DFT results

* ScTaGa2 (Pmn21): PET-OMat-S (machine-learned potential) volume 18.1 Å³/atom
* AgCu2Cl3 (No. 119): DFT-PBEsol volume 20.5 Å³/atom
* RuNiCuAl (No. 99): DFT-PBEsol volume 12.0 Å³/atom
* MoNbCN (No. 6): DFT (LDA) volume 10.3 Å³/atom
* GaAs, +0.8% uniaxial strain along [110]: DFT (LDA) volume 22.3 Å³/atom [measured: unstrained GaAs (F-43m): volume = 22.59 Å³/atom (diffraction)]
* Ge5S2Se3 (No. 71), at 0.5 GPa: MACE-MPA-0 (machine-learned potential) volume 21.6 Å³/atom
* NbP (No. 187), +1% biaxial strain in the (0001) plane: DFT-PBEsol volume 15.8 Å³/atom
* TiTa3Co8 (No. 156), +1.5% uniaxial strain along [0001]: DFT (LDA) volume 11.9 Å³/atom
* Mg2GeSnO6 (No. 9): SevenNet-l3i5+D3(BJ) (machine-learned potential) volume 12.9 Å³/atom
* Na2SnCAsO7 (P21/m): MACE-MPA-0 (machine-learned potential) volume 15.1 Å³/atom
* NbIr3 (Pm-3m): DFT-PBE volume 15.0 Å³/atom [measured: volume = 14.72 Å³/atom (diffraction)]
* NbWCrSi6 (No. 107): DFT-PBE volume 13.5 Å³/atom
* Ca6SnO8 (Fm-3m): CHGNet 0.3.0 (machine-learned potential) volume 14.8 Å³/atom
* Fe2C (Pnnm), +1.5% biaxial strain in the (100) plane: SevenNet-l3i5 (machine-learned potential) volume 9.6 Å³/atom
* Si3C2Ge (No. 119), -3% biaxial strain in the (001) plane: DFT-PBEsol volume 12.6 Å³/atom
* Pb2TiSnO6 (No. 107): MACE-MPA-0 (machine-learned potential) volume 13.5 Å³/atom
* Ni: PET-OMat-S (machine-learned potential) volume 10.8 Å³/atom [measured: volume = 10.94 Å³/atom (diffraction)]
* hexagonal close-packed Ir, +2% biaxial strain in the (0001) plane: DFT-PBEsol volume 14.5 Å³/atom [measured: unstrained Ir (Fm-3m): volume = 14.15 Å³/atom (diffraction)]
* NiAg2O4 (No. 88): DFT-PBE volume 12.0 Å³/atom
* SnGe2Se3 (No. 12), +0.75% biaxial strain in the (010) plane: MACE-MPA-0 (machine-learned potential) volume 24.4 Å³/atom
* Sr2ZrTiO6 (No. 25): MACE-MPA-0 (machine-learned potential) volume 13.8 Å³/atom
* Fe6Co5Ni (No. 65), +2% biaxial strain in the (100) plane: EAM (force field) volume 11.5 Å³/atom
* TiVGe4 (No. 22): DFT-PBEsol volume 14.9 Å³/atom
* As2Sb2S3Se3 (No. 160), at 1 GPa: PBE+D3(BJ) volume 22.4 Å³/atom
* Al2Ga2P2AsSb (No. 8), -1% biaxial strain in the (100) plane: GFN1-xTB (tight binding) volume 22.8 Å³/atom
* HfSi (No. 65): PET-OMat-S (machine-learned potential) volume 17.8 Å³/atom [measured: HfSi (Pnma): volume = 16.97 Å³/atom (diffraction)]
* NbReS2Te2 (No. 31), -1.2% biaxial strain in the (001) plane: r2SCAN+D3(BJ) volume 21.9 Å³/atom
* Ag10Cu2Sn3Sb (No. 6), +1.6% uniaxial strain along [010]: DFT (r2SCAN) volume 18.3 Å³/atom
* RuCo (No. 156), +2% biaxial strain in the (0001) plane: MACE-MPA-0 (machine-learned potential) volume 12.9 Å³/atom
* InGa5Se6 (No. 8): PET-MAD-S 1.6+D3(BJ) (machine-learned potential) volume 25.2 Å³/atom
* HfZr2TiO8 (C222), +0.8% uniaxial strain along [001]: DFT-PBEsol volume 13.4 Å³/atom
* TiGe (No. 194), started as NiAs type: PET-OMAD-S (machine-learned potential) volume 17.4 Å³/atom